First-principles data

SrLa2S2F4 (space group #139)
functional: SevenNet-l3i5 (machine-learned potential)
modulus of rigidity (Hill average): 41.88 GPa
polycrystalline Young's modulus (Hill): 108.1 GPa
elastic stiffness c11: 148.5 GPa
elastic stiffness c12: 54.28 GPa
elastic stiffness c13: 59.67 GPa
elastic stiffness c33: 128.3 GPa

Ba7GaBi2O2 (space group I4/mmm)
functional: SevenNet-0 (machine-learned potential)
modulus of rigidity (Hill average): 10.82 GPa
polycrystalline Young's modulus (Hill): 29.31 GPa
elastic stiffness c11: 50.44 GPa
elastic stiffness c12: 31.74 GPa
elastic stiffness c13: 27.53 GPa
elastic stiffness c33: 35.49 GPa

Ca2CdAsBi (space group #36)
functional: MACE-MPA-0 (machine-learned potential)
modulus of rigidity (Hill average): 19.92 GPa
polycrystalline Young's modulus (Hill): 50.67 GPa
VRH Poisson's ratio: 0.272
v_L (polycrystal): 3.390 km/s
isotropic aggregate V_S: 1.898 km/s
Debye temperature (elastic): 205.6 K

FeCo5Pd (space group #160)
functional: EAM (force field)
modulus of rigidity (Hill average): 54.53 GPa
polycrystalline Young's modulus (Hill): 147.6 GPa
elastic stiffness c11: 263.6 GPa
elastic stiffness c12: 127.8 GPa
elastic stiffness c13: 108.0 GPa
elastic stiffness c33: 295.0 GPa

CsRbO (space group R3m)
functional: SevenNet-l3i5 (machine-learned potential)
modulus of rigidity (Hill average): 2.35 GPa
polycrystalline Young's modulus (Hill): 6.14 GPa
elastic stiffness c11: 19.67 GPa
elastic stiffness c12: 7.59 GPa
elastic stiffness c13: 1.14 GPa
elastic stiffness c33: 4.01 GPa

Y2Mo2Ge2C (space group #12)
functional: MACE-MPA-0 (machine-learned potential)
modulus of rigidity (Hill average): 54.87 GPa
polycrystalline Young's modulus (Hill): 140.4 GPa
VRH Poisson's ratio: 0.279
v_L (polycrystal): 5.088 km/s
isotropic aggregate V_S: 2.816 km/s
Debye temperature (elastic): 355.9 K

MgBi2F12 (space group P-1)
functional: rVV10
modulus of rigidity (Hill average): 16.57 GPa
polycrystalline Young's modulus (Hill): 40.39 GPa
VRH Poisson's ratio: 0.219

FePdP (space group #129)
functional: SevenNet-l3i5 (machine-learned potential)
modulus of rigidity (Hill average): 57.01 GPa
polycrystalline Young's modulus (Hill): 157.6 GPa
elastic stiffness c11: 282.0 GPa
elastic stiffness c12: 163.4 GPa
elastic stiffness c13: 189.9 GPa
elastic stiffness c33: 397.7 GPa

Nb10MoWSn4 (space group I-42m)
functional: PET-OMAD-S (machine-learned potential)
modulus of rigidity (Hill average): 61.56 GPa
polycrystalline Young's modulus (Hill): 164.4 GPa
highest Gamma-point phonon wavenumber of the calculated cell: 224.8 cm-1
ΔH_mix relative to Nb5MoSn2 (P-4m2) and Nb5WSn2 (P-4m2): -0.026 meV/atom
VRH Poisson's ratio: 0.335
v_L (polycrystal): 5.038 km/s

wurtzite Si0.5Ge0.5
functional: PET-MAD-S 1.6 (machine-learned potential)
modulus of rigidity (Hill average): 48.92 GPa
polycrystalline Young's modulus (Hill): 122.0 GPa
elastic stiffness c11: 151.3 GPa
elastic stiffness c12: 53.02 GPa
elastic stiffness c13: 33.35 GPa
elastic stiffness c33: 180.1 GPa

IrRh2Ni2Al5 (space group #123)
functional: PET-OMat-S (machine-learned potential)
modulus of rigidity (Hill average): 81.40 GPa
polycrystalline Young's modulus (Hill): 212.6 GPa
elastic stiffness c11: 269.1 GPa
elastic stiffness c12: 123.9 GPa
elastic stiffness c13: 158.3 GPa
elastic stiffness c33: 226.2 GPa

Na4SiCN4 (space group #12)
functional: DFT-PBEsol
modulus of rigidity (Hill average): 18.93 GPa
polycrystalline Young's modulus (Hill): 49.25 GPa
highest Gamma-point phonon wavenumber of the calculated cell: 1971 cm-1
ΔH_mix relative to Na2CN2 (C2/m) and Na2SiN2 (C2/m): 27.03 meV/atom
VRH Poisson's ratio: 0.301
v_L (polycrystal): 5.505 km/s

LuPd2Au2 (space group #12)
functional: PET-OMat-S (machine-learned potential)
modulus of rigidity (Hill average): 37.34 GPa
polycrystalline Young's modulus (Hill): 101.9 GPa
highest Gamma-point phonon wavenumber of the calculated cell: 136.7 cm-1
ΔH_mix relative to LuPd4 (I4/m) and LuAu4 (I4/m): -28.79 meV/atom
VRH Poisson's ratio: 0.364
v_L (polycrystal): 3.470 km/s

K2AgAuSeS (space group #8)
functional: MACE-MPA-0 (machine-learned potential)
modulus of rigidity (Hill average): 14.69 GPa
polycrystalline Young's modulus (Hill): 38.13 GPa
highest Gamma-point phonon wavenumber of the calculated cell: 241.3 cm-1
ΔH_mix relative to K2AgAuS2 (P-6m2) and K2AgAuSe2 (P-6m2): -0.442 meV/atom
VRH Poisson's ratio: 0.298
v_L (polycrystal): 3.207 km/s

wurtzite mercury selenide
functional: Stillinger-Weber (force field)
modulus of rigidity (Hill average): 18.83 GPa
polycrystalline Young's modulus (Hill): 50.37 GPa
elastic stiffness c11: 78.13 GPa
elastic stiffness c12: 40.25 GPa
elastic stiffness c13: 36.43 GPa
elastic stiffness c33: 81.95 GPa
measured: HgSe (F-43m): shear modulus 14.8 GPa (isotropic average of measured elastic constants)

ordered Cd0.75Hg0.25S (space group #38)
functional: Stillinger-Weber (force field)
modulus of rigidity (Hill average): 36.85 GPa
polycrystalline Young's modulus (Hill): 92.48 GPa
VRH Poisson's ratio: 0.255
v_L (polycrystal): 4.492 km/s
isotropic aggregate V_S: 2.577 km/s
Debye temperature (elastic): 291.8 K

In5Ga2PSb6 (space group #160)
functional: DFT-PBEsol
modulus of rigidity (Hill average): 22.91 GPa
polycrystalline Young's modulus (Hill): 59.08 GPa
elastic stiffness c11: 80.00 GPa
elastic stiffness c12: 31.87 GPa
elastic stiffness c13: 26.97 GPa

Cu3VSTe3 (space group R3m)
functional: PET-OMAD-S+D3(BJ) (machine-learned potential)
modulus of rigidity (Hill average): 19.54 GPa
polycrystalline Young's modulus (Hill): 50.89 GPa
elastic stiffness c11: 86.32 GPa
elastic stiffness c12: 41.92 GPa
elastic stiffness c13: 25.69 GPa
elastic stiffness c33: 49.30 GPa

tribarium tungstate (Ba3WO6) (space group #148)
functional: DFT-r2SCAN
modulus of rigidity (Hill average): 22.67 GPa
polycrystalline Young's modulus (Hill): 62.63 GPa
elastic stiffness c11: 129.5 GPa
elastic stiffness c12: 66.80 GPa
elastic stiffness c13: 71.61 GPa
elastic stiffness c33: 114.9 GPa

Sc3RhNi2Sn3 (space group P-62m)
functional: PET-OMat-S (machine-learned potential)
modulus of rigidity (Hill average): 57.85 GPa
polycrystalline Young's modulus (Hill): 148.2 GPa
elastic stiffness c11: 193.1 GPa
elastic stiffness c12: 73.81 GPa
elastic stiffness c13: 87.53 GPa
elastic stiffness c33: 137.4 GPa

Hf3NbCN2 (space group #44)
functional: MACE-MPA-0 (machine-learned potential)
modulus of rigidity (Hill average): 127.4 GPa
polycrystalline Young's modulus (Hill): 324.1 GPa
VRH Poisson's ratio: 0.272
v_L (polycrystal): 5.812 km/s
isotropic aggregate V_S: 3.253 km/s
Debye temperature (elastic): 456.5 K

Ca6PdBi2 (space group #189)
functional: PET-OMat-S (machine-learned potential)
modulus of rigidity (Hill average): 18.48 GPa
polycrystalline Young's modulus (Hill): 46.46 GPa
elastic stiffness c11: 56.29 GPa
elastic stiffness c12: 19.61 GPa
elastic stiffness c13: 20.68 GPa
elastic stiffness c33: 52.16 GPa

Na2LiRhH6 (space group #225)
functional: DFT-HSE06
modulus of rigidity (Hill average): 33.67 GPa
polycrystalline Young's modulus (Hill): 79.95 GPa
elastic stiffness c11: 80.08 GPa
elastic stiffness c12: 23.86 GPa
elastic stiffness c44: 37.99 GPa
VRH Poisson's ratio: 0.187

Sr2UNiO6 (space group #225)
functional: PET-OMat-S (machine-learned potential)
modulus of rigidity (Hill average): 49.68 GPa
polycrystalline Young's modulus (Hill): 130.6 GPa
elastic stiffness c11: 192.9 GPa
elastic stiffness c12: 79.03 GPa
elastic stiffness c44: 45.37 GPa
highest Gamma-point phonon wavenumber of the calculated cell: 761.7 cm-1

AgIn2PTe2 (space group #119)
functional: DFT-PBEsol
remark: doubtful: it relaxed to a cell whose proportions differ from the given one's by over 8%
modulus of rigidity (Hill average): 17.71 GPa
polycrystalline Young's modulus (Hill): 47.60 GPa
VRH Poisson's ratio: 0.344
v_L (polycrystal): 3.613 km/s
isotropic aggregate V_S: 1.763 km/s
Debye temperature (elastic): 189.1 K

ZnWN2 (space group #186)
functional: MACE-MPA-0 (machine-learned potential)
modulus of rigidity (Hill average): 81.16 GPa
polycrystalline Young's modulus (Hill): 218.8 GPa
elastic stiffness c11: 403.1 GPa
elastic stiffness c12: 183.7 GPa
elastic stiffness c13: 121.1 GPa
elastic stiffness c33: 496.6 GPa

Sr5Ga2 (space group #15)
functional: PET-OMAD-S (machine-learned potential)
modulus of rigidity (Hill average): 7.63 GPa
polycrystalline Young's modulus (Hill): 20.13 GPa
VRH Poisson's ratio: 0.320
v_L (polycrystal): 2.852 km/s
isotropic aggregate V_S: 1.468 km/s
Debye temperature (elastic): 144.7 K

CsKLaBiSe4 (space group P2/m)
functional: DFT-r2SCAN
modulus of rigidity (Hill average): 18.73 GPa
polycrystalline Young's modulus (Hill): 47.59 GPa
ΔH_mix relative to Cs2LaBiSe4 (P2/m) and K2LaBiSe4 (P2/m): 23.66 meV/atom
VRH Poisson's ratio: 0.271
v_L (polycrystal): 3.414 km/s
isotropic aggregate V_S: 1.915 km/s

Ag8In2Sn (space group #12)
functional: PET-MAD-S 1.6 (machine-learned potential)
modulus of rigidity (Hill average): 16.25 GPa
polycrystalline Young's modulus (Hill): 45.33 GPa
VRH Poisson's ratio: 0.395
v_L (polycrystal): 3.102 km/s
isotropic aggregate V_S: 1.294 km/s
Debye temperature (elastic): 163.8 K

KNa2Au3P2 (space group #166)
functional: SG4
modulus of rigidity (Hill average): 15.14 GPa
polycrystalline Young's modulus (Hill): 39.85 GPa
elastic stiffness c11: 53.75 GPa
elastic stiffness c12: 26.30 GPa
elastic stiffness c13: 24.00 GPa
elastic stiffness c33: 70.04 GPa

Sr4ZnIn (space group #123)
functional: SevenNet-0 (machine-learned potential)
modulus of rigidity (Hill average): 7.11 GPa
polycrystalline Young's modulus (Hill): 18.59 GPa
elastic stiffness c11: 32.22 GPa
elastic stiffness c12: 8.83 GPa
elastic stiffness c13: 9.43 GPa
elastic stiffness c33: 25.53 GPa

Co7CuAg2 (space group #38)
functional: EAM (force field)
modulus of rigidity (Hill average): 44.59 GPa
polycrystalline Young's modulus (Hill): 121.2 GPa
highest Gamma-point phonon wavenumber of the calculated cell: 288.2 cm-1
ΔH_mix relative to Co7Ag3 (Amm2) and Co7Cu3 (Amm2): -4.091 meV/atom
VRH Poisson's ratio: 0.359
v_L (polycrystal): 4.701 km/s